First-principles data

With PET-OMAD-S (machine-learned potential), we obtain for the (111) surface of purple plague (AuAl2) in Fm-3m (6.9 Å film) a surface energy per unit area of 1.07 J m⁻².

Calculations on Mo3CP2 in R32 with PBEsol yield a lattice parameter a of 5.404 Å and a lattice constant c of 9.135 Å.

With PET-OMAD-S (machine-learned potential), we obtain for ZrSiSe in P4/nmm a cell volume per atom of 18.0 A^3/atom. Experimentally, ZrSiSe (P4/nmm) has a volume of 18.30 Å³/atom (diffraction).

Calculations on Al2CoNi in P21, no. 4 with PW91 (remark: doubtful: it includes the strain energy of another functional's geometry) yield a heat of formation of -0.52 eV atom⁻¹.

Calculations on Ta in Im-3m with r²SCAN yield an incompressibility of 202 GPa. Experimentally, it has a bulk modulus of 193 GPa.

With LDA, we obtain for the (11-20) surface of CuInSe2 (copper indium selenide) in R3m, no. 160 (8.2 Å slab) a valence band maximum below the vacuum level of 5.07 eV. Experimentally, CuInSe2 (I-42d) has an ionisation energy of 5.65 eV (single crystal, (011) face, photoelectron spectroscopy).

Calculations on a neutral Ge vacancy in Co4GeSi3 in R3 (32-atom cell, from the pure elements) with PBEsol yield a defect formation enthalpy ΔHf of 2.21 eV.

With PBE, we obtain for a neutral O vacancy (4-fold site) in HfO8TiZr2 in I-4, no. 82 (24-atom supercell) a theoretical maximum bandgap in the neighbourhood of the Fermi energy of 2.544 eV and a theoretical energy of the lowest unoccupied state relative to the highest occupied state of 0.578 eV.

With PBE0@PBE, we obtain for rhombohedral K2Sn2O3 in R-3m a theoretical band gap of 2.35 eV.

With WC, we obtain for the (100) surface of Ru2Si2Y in I4/mmm, no. 139 (6.2 Å slab) (remark: doubtful: it includes the strain energy of another functional's geometry) a surface energy per unit area of 2.42 J m⁻².

Calculations on the (111) surface of In3La in Pm-3m, no. 221 (8.3 Å slab) with PBE+D3(BJ) yield a work function Φ of 3.54 eV.

With PET-MAD-S 1.6+D3(BJ) (machine-learned potential), we obtain for a freestanding sheet of Cl4F2Zr3 a Γ-point frequency of the computational cell's topmost phonon branch of 403.3 cm-1.